Computed values

[GGA-PBE] LiSi2BO6 (I-42d): bulk modulus = 66 GPa
[r²SCAN] BaIn₅Ni₃ (P6/mmm, No. 191): bulk modulus = 47 GPa
[r²SCAN+rVV10] rhombohedral silver antimony ditelluride: bulk modulus = 57 GPa [experiment: AgSbTe2 (rocksalt (B1), disordered Ag/Sb, Fm-3m): bulk modulus = 45 GPa (powder, 300 K, high-pressure X-ray diffraction)]
[r²SCAN] rock-salt CsF (Fm-3m): bulk modulus = 26 GPa [experiment: bulk modulus = 25 GPa]
[GGA-PBE] N₇V₈Zr₄ (Cmm2, No. 35): bulk modulus = 235 GPa
[r²SCAN] B₄Co₄Y (P4₂/nmc, No. 137), spin polarization neglected: bulk modulus = 245 GPa
[GGA-PBE] YCo2B2 (P-1), no spin: bulk modulus = 167 GPa
[r²SCAN+rVV10] Eu₂N₂O₂Ta (I4/mmm, No. 139): bulk modulus = 177 GPa
[GGA-PBE] CoNi2Be4B3 (Cmc21): bulk modulus = 200 GPa
[r²SCAN] CoNiSe₂ (P3̄m1, No. 164): bulk modulus = 91 GPa
[r²SCAN] Ni₂Y₃ (C2/m, No. 12): bulk modulus = 61 GPa
[r²SCAN+rVV10] B₂MgO₆Sr₂ (C2/m, No. 12): bulk modulus = 114 GPa
[r²SCAN] C₃Nb₂Ta (P6₃/mmc, No. 194): bulk modulus = 314 GPa
[GGA-PBE] LaRh₂Sn (Cmcm, No. 63): bulk modulus = 110 GPa
[r²SCAN] NaGaO2 (Pna21): bulk modulus = 82 GPa
[r²SCAN+rVV10] Cs3AuPb2Ge2 (Pmmn): bulk modulus = 17 GPa